Computed values

r2SCAN+rVV10 run on DyCrSe3 in Pnma finished: atomic volume = 21 Å^3/atom
r2SCAN+rVV10 run on O3-potassium chromium disulfide finished: atomic volume = 20 Å^3/atom; vs measured: volume 19.99 Å³/atom (diffraction)
r2SCAN meta-GGA run on SnPb4TeS4 in R3m, rhombohedral finished: atomic volume = 28 Å^3/atom
r2SCAN+rVV10 run on CdSe in P63mc finished: atomic volume = 28 Å^3/atom